Computed values

## BaMoF$_{6}$ (space group R-3m, no. 166)
PBEsol+U+SOC results
max. atomic spin moment m$_{s}$: 1.660 Bohr magnetons
largest magnitude of the atomic orbital moment μ$_{L}$: 0.682 Bohr magnetons

## CoGa$_{2}$Se$_{4}$ (space group I-42m, no. 121), +0.75% biaxial strain in the (001) plane
DFT-LDA results
max. atomic spin moment m$_{s}$: 2.034 Bohr magnetons

## Cu$_{2}$MnSiSe$_{4}$ (space group I-42m, no. 121)
HSE06 hybrid DFT results
max. atomic spin moment m$_{s}$: 4.561 Bohr magnetons

## CrIn$_{2}$SbO$_{8}$ (space group Cmmm, no. 65), on the lattice of MoIn2SbO8
HSE06 hybrid DFT results
max. atomic spin moment m$_{s}$: 1.140 Bohr magnetons

## RbVI$_{3}$ (space group P6$_{3}$/mmc, no. 194)
LDA+U results
remark: not the ground state
max. atomic spin moment m$_{s}$: 2.685 Bohr magnetons
measured: ordered moment 1.4 μB (for V, extrapolated to 0 K)

## Ni2GeO4 (space group Fd-3m), +2% biaxial strain in the (001) plane
HSE06 hybrid DFT results
max. atomic spin moment m$_{s}$: 1.742 Bohr magnetons
energy relative to the unstrained structure: 7.617 meV atom⁻¹
mean in-plane stress (negative in compression): 5.958 GPa
measured: unstrained Ni2GeO4 (spinel, Fd-3m): ordered moment 2.2 μB (for Ni, neutron diffraction)

## Gd$_{3}$CuO$_{6}$ (space group P-1, no. 2)
TM results
max. atomic spin moment m$_{s}$: 6.743 Bohr magnetons

## NiPtF$_{6}$ (space group R-3, no. 148), -0.75% biaxial strain in the (10-10) plane
r2SCAN meta-GGA results
max. atomic spin moment m$_{s}$: 1.733 Bohr magnetons
energy relative to the unstrained structure: 0.423 meV atom⁻¹
mean in-plane stress (negative in compression): -0.753 GPa

## Rb$_{2}$CuF$_{5}$ (space group P4/mmm, no. 123)
r2SCAN meta-GGA results
remark: not the ground state
max. atomic spin moment m$_{s}$: 1.221 Bohr magnetons

## CuNiGe$_{3}$O$_{8}$ (space group Cm, no. 8), -2.25% biaxial strain in the (100) plane
vdW-DF-C09 results
max. atomic spin moment m$_{s}$: 1.542 Bohr magnetons

## Mn$_{6}$SSe$_{2}$Te$_{3}$ (space group Pm, no. 6)
r2SCAN+rVV10 results
remark: not the ground state
max. atomic spin moment m$_{s}$: 4.552 Bohr magnetons

## CaZnVO$_{4}$ (space group Imma, no. 74)
r2SCAN+D3(BJ)-ATM results
max. atomic spin moment m$_{s}$: 0.786 Bohr magnetons

## MnCdTe$_{2}$ (space group P-4m2, no. 115)
PBEsol+SOC results
max. atomic spin moment m$_{s}$: 4.289 Bohr magnetons
largest magnitude of the atomic orbital moment μ$_{L}$: 0.027 Bohr magnetons

## CaRuO$_{4}$ (space group I4$_{1}$/a, no. 88), +1% biaxial strain in the (001) plane, other dimensions held
vdW-DF-cx results
max. atomic spin moment m$_{s}$: 0.930 Bohr magnetons

## Ba$_{2}$CrNbSO$_{5}$ (space group I4mm, no. 107)
DFT (PBEsol) results
remark: not the ground state
max. atomic spin moment m$_{s}$: 2.448 Bohr magnetons

## Cs2PuBr3Cl3 (space group P1)
HSE06 hybrid DFT results
max. atomic spin moment m$_{s}$: 4.298 Bohr magnetons

## CaFe$_{2}$I$_{6}$ (space group C2/m, no. 12)
r2SCAN+rVV10 results
max. atomic spin moment m$_{s}$: 3.578 Bohr magnetons

## NiCN$_{2}$ (nickel carbodiimide) (space group R-3m, no. 166)
WC results
max. atomic spin moment m$_{s}$: 1.253 Bohr magnetons

## NiZrF6 (space group R-3)
r2SCAN meta-GGA results
max. atomic spin moment m$_{s}$: 1.784 Bohr magnetons

## Ce$_{2}$O$_{2}$Te (cerium oxytelluride) (space group P-3m1, no. 164)
HSE06 hybrid DFT results
max. atomic spin moment m$_{s}$: 0.931 Bohr magnetons

## A-gadolinia
PBEsol+SOC results
max. atomic spin moment m$_{s}$: 6.736 Bohr magnetons
largest magnitude of the atomic orbital moment μ$_{L}$: 0.016 Bohr magnetons

## CuCrO$_{2}$ (cuprous chromite) (space group Cmcm, no. 63), at 6 GPa
HSE06 hybrid DFT results
max. atomic spin moment m$_{s}$: 2.815 Bohr magnetons
measured: CuCrO2 (R-3m) at ambient pressure: ordered moment 2.8 μB (single crystal, for Cr, 5 K, neutron diffraction)

## CrCdAlF$_{6}$ (space group P312, no. 149), on the lattice of CrCdInF6
DFT (PBEsol) results
max. atomic spin moment m$_{s}$: 2.716 Bohr magnetons

## MnS (manganese(II) sulfide) (space group I-4m2, no. 119)
SCAN+rVV10 results
max. atomic spin moment m$_{s}$: 4.269 Bohr magnetons
measured: MnS (Fm-3m): ordered moment 4.54 μB (powder, for Mn, 4.2 K, neutron diffraction)